DFT results

Calculations on Tc2Co [Cmcm] with r²SCAN yield an E_f of 0.12 eV atom⁻¹.

Calculations on orthorhombic Ag1 Ca1 O4 V1 [Pnma] with r²SCAN yield an E_f of -2.41 eV atom⁻¹.

Calculations on orthorhombic Al1 C4 Sc3 [Immm] with r²SCAN yield an E_f of -0.56 eV atom⁻¹.

Calculations on Ta2Ru3Pd3 [Pmmm] with r²SCAN yield an E_f of -0.32 eV atom⁻¹.

Calculations on trigonal Mn2 O8 V3 [P31c] with r2SCAN+U yield an E_f of -2.34 eV atom⁻¹.

With r²SCAN, we obtain for Mg2GaCr3S8 [R-3m] an E_f of -1.18 eV atom⁻¹.

When PdF2 (P42/mnm) is measured, the formation enthalpy is -495 kJ/mol (at 298 K, by solution calorimetry). With r²SCAN, we obtain for rutile-type PdF2 [P42/mnm] an E_f of -1.41 eV atom⁻¹.

Calculations on tetragonal Ga2 S1 Si1 [I-42d] with r²SCAN yield an E_f of -0.34 eV atom⁻¹.

Calculations on cubic Cr4 Fe1 Mg1 O8 [F-43m] with r²SCAN yield an E_f of -2.39 eV atom⁻¹.

With r²SCAN, we obtain for triclinic La4 Mg1 O12 Ti3 [P-1] an E_f of -3.54 eV atom⁻¹.

With r²SCAN, we obtain for tetragonal Ba1 S1 Se2 [P-421m] an E_f of -1.21 eV atom⁻¹.

In experiments on Cu2ZnSnSe4 (I-4), the formation enthalpy is -391.91 kJ/mol (298 K, calorimetry from elements). Calculations on Cu2ZnSnSe4 [I-42m] with r²SCAN yield an E_f of -0.47 eV atom⁻¹.